DFT results

According to r2SCAN, zinc on the aluminum site (Zn_Al) (next to 6 Ni) in trigonal Pt₂Ni₂Cu₂Al₉ [P-3m1, #164] (1 in every 27 substituted) has a cell parameter a of 4.136 angstrom, a unit cell dimension c of 14.99 angstrom, an avg. dopant–NN distance (6 neighbors) of 2.519 angstrom and a per-atom volume change ΔV/V0 of 0.049 %.
At the r2SCAN level, I substituting for Se (site 1 of 3) in Cd4Hg2S3Se3 [Pmm2] (1 in 6) shows a cell parameter a of 4.328 angstrom, a length of lattice vector b of 4.326 angstrom, a unit cell dimension c of 18.18 angstrom, an avg. dopant–NN distance (4 neighbors) of 3.011 angstrom and a per-atom volume change ΔV/V0 of 3.986 %.
At the r2SCAN level, silver on the gold site (Ag_Au) in hexagonal Au₂Bi₃ [P6₃/mmc, #194] (1 in every 12 substituted) shows a cell parameter a of 4.831 angstrom, a unit cell dimension c of 13.59 angstrom, an avg. dopant–NN distance (8 neighbors) of 3.021 angstrom and a per-atom volume change ΔV/V0 of 0.070 %.
At the r2SCAN level, lead on the barium site (Pb_Ba) in orthorhombic BaScAuSe₃ [Cmcm, #63] (1 in every 6 substituted) shows a cell parameter a of 4.105 angstrom, a length of lattice vector b of 14.08 angstrom, a unit cell dimension c of 10.49 angstrom, an avg. dopant–NN distance (10 neighbors) of 3.383 angstrom and a per-atom volume change ΔV/V0 of -0.850 %.
According to r2SCAN, silver on the aluminum site (Ag_Al) (6-fold site) in theta-aluminum(III) oxide (1 in every 12 substituted) has a cell parameter a of 11.93 angstrom, a length of lattice vector b of 2.954 angstrom, a unit cell dimension c of 5.666 angstrom, an avg. dopant–NN distance (6 neighbors) of 2.138 angstrom and a per-atom volume change ΔV/V0 of 3.632 %.
According to PBEsol, a (110)-oriented film of LaYAgCu (thickness ≈ 8 Å) has a cell parameter a of 5.007 angstrom, a length of lattice vector b of 7.338 angstrom, a mean nearest-neighbour (NN) spacing of 2.924 angstrom and a height difference Δz between the highest and lowest atoms of 5.134 angstrom.
According to PBEsol, monoclinic Mg₄AuCu₂Al [C2/m, #12] (remark: doubtful: the k-mesh, or the interpolation on it, may be too coarse) has a cell parameter a of 8.012 angstrom, a length of lattice vector b of 4.456 angstrom and a unit cell dimension c of 8.004 angstrom.
At the PBEsol level, L12 Ni3Fe [Pm-3m] shows a cell parameter a of 3.488 angstrom, a ρ of 9.074 g cm⁻³, a mean nearest-neighbour (NN) spacing of 2.466 angstrom and a minimum atomic pair distance r_min of 2.466 angstrom. Experimentally, it has a = 3.54 Å (L1_2).
At the r2SCAN level, tetragonal BaAuSn₃ [I4mm, #107] shows a cell parameter a of 5.057 angstrom and a unit cell dimension c of 11.20 angstrom. In the lab, it shows a = 4.997, c = 11.111 Å (293 K, diffraction).
At the r2SCAN level, orthorhombic LaScO3 [Pnma] shows a cell parameter a of 5.796 angstrom, a length of lattice vector b of 8.097 angstrom and a unit cell dimension c of 5.678 angstrom. When LaScO3 (Pnma) is measured, a = 5.791, b = 8.095, c = 5.68 Å (diffraction, on the paper's own axes).
At the r2SCAN level, Heusler ZrAu₂In [Fm-3m, #225] shows a cell parameter a of 6.769 angstrom. As measured, it has a = 6.73 Å (diffraction).
According to r2SCAN, Mo substituting for Nb in TiTa6Nb2 [P-3m1] (1 in 8) has a cell parameter a of 4.640 angstrom, a unit cell dimension c of 8.609 angstrom, an avg. dopant–NN distance (8 neighbors) of 2.810 angstrom and a per-atom volume change ΔV/V0 of -0.444 %.
According to PBEsol, tetragonal Ni₆Zn₂C [P4/mmm, #123] has a cell parameter a of 3.697 angstrom and a unit cell dimension c of 6.925 angstrom.
At the r2SCAN level, phosphorus on the nitrogen site (P_N) (next to 6 Ta) in trigonal Ta₂NbCN₂ [P3m1, #156] (1 in every 8 substituted) shows a cell parameter a of 3.018 angstrom, a unit cell dimension c of 8.730 angstrom, an avg. dopant–NN distance (6 neighbors) of 2.370 angstrom and a per-atom volume change ΔV/V0 of 4.200 %.
According to r2SCAN, monoclinic Ge₆TeSe₅ [Cm, #8] has a cell parameter a of 7.590 angstrom, a length of lattice vector b of 11.88 angstrom and a unit cell dimension c of 6.865 angstrom.
According to PBEsol, spinel CuCr₂Se₄ has a cell parameter a of 10.23 angstrom, a ρ of 6.000 g cm⁻³, a mean nearest-neighbour (NN) spacing of 2.385 angstrom and an average distance between Cu and its 4 nearest neighbours of 2.346 angstrom. In the lab, it shows a = 10.337 Å (spinel, X-ray diffraction) and a density of 5.818 g/cm³ (spinel, ceramic, X-ray density).